DFT results

## orthorhombic Fe-Co-Ni compound Fe5Co4Ni in Cmmm, +2.4% (001) biaxial strain
RPBE results
magnetization M: 2.15 μB per atom
measured: unstrained Fe5Co4Ni (alloy, Im-3m): saturation moment per atom 2.126 μB (300 K, VSM saturation at room temperature)

## tetragonal Fe-Co-Pt compound Fe3Co4Pt in I4/mmm
DFT (LDA) results
magnetization M: 1.81 μB per atom

## Nb3VO8 in Cmmm, +2.4% uniaxial strain along [001]
LAK results
magnetization M: 0.23 μB per atom

## triclinic Ba2LaRuO6 (barium lanthanum ruthenium oxide) in P-1, uniaxial [100] strain of -1%
DFT-PBEsol results
magnetization M: 0.30 μB per atom

## CoNiGe2 in Pmm2
DFT-PBEsol results
magnetization M: 0.09 μB per atom

## orthorhombic Nb2ZrMoO8 (niobium zirconium molybdenum oxide) in Pmm2
revTPSS results
magnetization M: 0.33 μB per atom

## K2LiMnF6 in I4/mmm
PBE+U results
magnetization M: 0.00 μB per atom

## Ba6ZnV2O12 in C2/m
DFT-r2SCAN results
magnetization M: 0.00 μB per atom

## VTaNbO6 in C2/m
DFT-PBE results
magnetization M: 0.27 μB per atom

## tetragonal PbCaRu2O6 (lead calcium ruthenium oxide) in I-42m
DFT-HSE06 results
magnetization M: 0.40 μB per atom

## tetragonal Gd-Co-Ga compound Gd2CoGa8 in P4/mmm
PBE+U results
magnetization M: 0.00 μB per atom

## Heusler TiCo2Sn in Fm-3m
vdW-DF-cx results
magnetization M: 0.43 μB per atom
measured: saturation moment per atom 0.5 μB (low temperature compared to Tc, SQUID magnetometry)

## orthorhombic ordered MnS0.5Se0.5 in C222, sheared by +3.38% between the [001] and [100] axes
DFT-PBE results
magnetization M: 0.00 μB per atom

## rhombohedral Co-Al compound Co2Al3 in R-3m
LAK results
magnetization M: 0.52 μB per atom

## La2RuVO6 in P4/mmm, at 2.5 GPa
WC results
remark: doubtful
magnetization M: 0.11 μB per atom

## tetragonal Ca2CdNiO6 (calcium cadmium nickel oxide) in P4/mmm
DFT-PBEsol results
magnetization M: 0.17 μB per atom

## calcite-type VBO3 in R-3c
DFT-HSE06 results
magnetization M: 0.40 μB per atom
measured: saturation moment per atom 0.362 μB (single crystal, static magnetisation)

## hexagonal MnTe (manganese telluride) in P6_3/mmc, +1.5% (11-20) biaxial strain
DFT-HSE06 results
magnetization M: 0.00 μB per atom

## cubic Fe in Im-3m
DFT (LDA) results
magnetization M: 1.93 μB per atom
measured: saturation moment per atom 2.216 μB (α, bcc)

## MnVO4 in P21/c, +1.6% biaxial strain in the (010) plane
WC results
magnetization M: 0.67 μB per atom

## trigonal Ba3CaMn4O12 (barium calcium manganese oxide) in P-3m1
rSCAN results
remark: not the ground state
magnetization M: 0.60 μB per atom

## tetragonal Ni-Mn compound NiMn in P4/mmm
LAK results
magnetization M: 0.05 μB per atom

## NiBrI in R3m, +3% biaxial strain in the (0001) plane, other dimensions held
DFT-PBE results
magnetization M: 0.00 μB per atom

## cubic Mn3AlC (manganese aluminum carbide) in Pm-3m, (111)-layered antiferromagnetic order
DFT-PBEsol results
magnetization M: 0.00 μB per atom
measured: Mn3AlC (Pm-3m): saturation moment per atom 0.756 μB

## CaTiAsI in Pmm2
DFT-PBEsol results
magnetization M: 0.50 μB per atom

## YMn3Nb3Ge6 in P6mm, +1.6% biaxial strain in the (0001) plane
optB86b-vdW results
magnetization M: 0.45 μB per atom

## monoclinic Mn-Ir-Pd compound Mn2IrPd in C2/m, +1% (001) biaxial strain
DFT-PBEsol results
magnetization M: 0.00 μB per atom

## tetragonal PrOCl in P4/nmm, -1.5% (001) biaxial strain
DFT-PBE results
magnetization M: 0.67 μB per atom

## monoclinic WHf2VO8 (tungsten hafnium vanadium oxide) in Pm, in the WTi2VO8 lattice
DFT-PBEsol results
magnetization M: 0.17 μB per atom

## MnS in Fm-3m
HSE03 results
remark: not the ground state
magnetization M: 2.48 μB per atom

## tetragonal Fe-Pd-Pt compound Fe6PdPt in P4/mmm
DFT-r2SCAN results
magnetization M: 2.37 μB per atom

## orthorhombic Co-Fe compound CoFe2 in Fmmm, -2% (001) biaxial strain
DFT-PBEsol results
magnetization M: 2.26 μB per atom